C4H6AgN3 (Pna21): calculated and measured properties

Volume: calculated: r2SCAN+rVV10 9.46 Å³/atom | measured: 9.96 Å³/atom (143 K, diffraction)